First-principles data

At the PBEsol, at 300 K with vibrations, on the crystal relaxed again in that level, YNi2B2C (space group I4/mmm) shows a volume per atom of 11 Å3/atom.

According to LAK, Sb2O3 (space group Fd-3m) has a formation enthalpy of -1.4 eV per atom. Measurements on Sb2O3 (Fd-3m) find a formation enthalpy of -344.3 kcal/mol for Sb4O6 (senarmontite, 298 K).

At the SCAN level, Mn3O4 (space group I41/amd) shows a volume per atom of 11 Å3/atom. In the lab, it shows a volume of 11.21 Å³/atom (diffraction).

According to PBEsol, hcp Ru (space group P63/mmc) has a volume per atom of 13 Å3/atom. In experiments on it, the volume is 13.57 Å³/atom (diffraction).

At the BEEF-vdW level, CsCl-type CsI (space group Pm-3m) shows a bulk modulus K of 9 GPa. Measurements on it find a bulk modulus of 12.4 GPa (298 K, adiabatic).

At the HSEsol level, MgS (magnesium sulfide) (space group F4̄3m, #216) shows a theoretical energy band gap of 4.5 eV.

According to HSE06+D3, szomolnokite (FeSO₄·H₂O) (remark: D3 may have made this false) has an isotropic modulus of rigidity of 26.6 GPa, an orientation-averaged Young's modulus of 68.6 GPa, an isotropic Poisson's ratio of 0.290, a c11 of 132 GPa, a c12 of 61.3 GPa and a c13 of 35.2 GPa.

According to LAK, BaMnO₃ (barium manganite) (space group P6₃mc, #186) (remark: without LO-TO splitting) has an ω_max(Γ) of 666 1/cm. As measured, it has a highest zone-centre phonon of 663 cm⁻¹ (polycrystal, 300 K, infrared reflectivity).

At the r2SCAN level, paramelaconite (Cu₄O₃) shows a lattice constant a of 5.797 angstrom and a unit-cell edge length c of 9.851 angstrom. When Cu4O3 (I41/amd) is measured, a = 5.84, c = 9.93 Å (paramelaconite, tetragonal).

According to MS2, InRbS₂ (space group C2/c, #15) has a lattice constant a of 11.164 angstrom, a b-axis length of 11.164 angstrom, a unit-cell edge length c of 15.645 angstrom and a crystallographic angle β of 100.29 °. In the lab, it shows a = 11.065, b = 11.064, c = 15.58 Å (single crystal, 153 K, single-crystal X-ray diffraction, on the paper's own axes).

According to revPBE, B2 RhSc (space group Pm3̄m, #221) has a lattice constant a of 3.249 angstrom. Measurements on it find a = 3.206 Å (experimental lattice constant quoted from earlier work).

According to HSE06+D3, RbFeMo2O8 (space group P-3m1) (remark: D3 may have made this false) has a lattice constant a of 5.665 angstrom and a unit-cell edge length c of 7.354 angstrom. Experiment gives it a = 5.69, c = 7.48 Å.

According to optB88-vdW, 1T-titanium ditelluride (space group P3̄m1, #164) has a lattice constant a of 3.796 angstrom and a unit-cell edge length c of 6.611 angstrom. Experimentally, it has a = 3.764 Å (CdI2 type, X-ray diffraction).

At the HSE06+D3 level, NbInCa₂O₆ (space group P2₁/c, #14) shows a theoretical minimum direct band gap of 5.47 eV.

At the LAK level, monoclinic WO3 (space group P21/c) shows a formation enthalpy of -2.4 eV per atom. As measured, WO3 (P21/c) has a formation enthalpy of -840 kJ/mol (yellow, 298 K).

According to LDA, natrotantite (Ta₄Na₂O₁₁) has a formation enthalpy of -3.1 eV per atom.